Simulation summary

Mn2NiPtSi2 (Pmc2_1, orthorhombic) by r2SCAN meta-GGA -> volume 13.2 Å³/atom
Fe2PdAg (P4/mmm, tetragonal) by r2SCAN meta-GGA -> volume 14.2 Å³/atom
Re4Sb2Se11 (P1, triclinic) by optB86b-vdW -> volume 24.7 Å³/atom
Ba3Sc2Ir2O12 (Pn-3m, cubic) by r2SCAN meta-GGA -> volume 13.8 Å³/atom
Ta5N3 (Cmc21) by r2SCAN meta-GGA -> volume 12.8 Å³/atom
Cu6GeWS8 (F-43m, cubic) by r2SCAN meta-GGA -> volume 18.9 Å³/atom; vs expt.: Cu6GeWS8 (P63mc): volume = 18.98 Å³/atom (diffraction)
CoSnSi2 (P2_1/c, monoclinic) by r2SCAN meta-GGA -> volume 16.6 Å³/atom
V3Fe3Sn4 (P1, triclinic) by r2SCAN meta-GGA -> volume 17.5 Å³/atom
Co2Al2S5 (Pm) by r²SCAN+rVV10 -> volume 18.8 Å³/atom
GaTaO4 (Pnc2), no spin by r2SCAN meta-GGA -> volume 10.6 Å³/atom
NiCr2GeO6 (R3) by r²SCAN+U -> volume 9.6 Å³/atom
Sr3VO5 (I4/mcm, tetragonal) by HSE06 hybrid DFT -> volume 14.1 Å³/atom
MgW2CN2 (P63/mmc) by r2SCAN meta-GGA -> volume 9.9 Å³/atom
PbGeF6 (R-3, rhombohedral) by r2SCAN meta-GGA -> volume 14.8 Å³/atom
YBiO (P4/nmm, tetragonal) by r²SCAN+rVV10 -> volume 21.3 Å³/atom
In3B4 (P-3m1, trigonal) by r2SCAN meta-GGA -> volume 16.0 Å³/atom
SrGe4 (P-3m1, trigonal) by r²SCAN+rVV10 -> volume 24.1 Å³/atom
Li2Zn3P2H2 (P4_2/nmc, tetragonal) by r2SCAN meta-GGA -> volume 16.0 Å³/atom
NbAsS5 (P-1, triclinic) by r²SCAN+rVV10 -> volume 23.0 Å³/atom
V3Mn2Si3 (P6_3/mcm, hexagonal) by r2SCAN meta-GGA -> volume 12.5 Å³/atom
NaFeO3 (Cmcm, orthorhombic) by r2SCAN meta-GGA -> volume 9.8 Å³/atom
B2 SrO by r²SCANh -> volume 14.8 Å³/atom; vs expt.: SrO (Fm-3m): volume = 17.19 Å³/atom (298 K, diffraction)
Sc2Fe3Co (R-3m, rhombohedral) by r2SCAN meta-GGA -> volume 14.5 Å³/atom
Cu2Mg2O3 (I41/amd) by r2SCAN meta-GGA -> volume 12.6 Å³/atom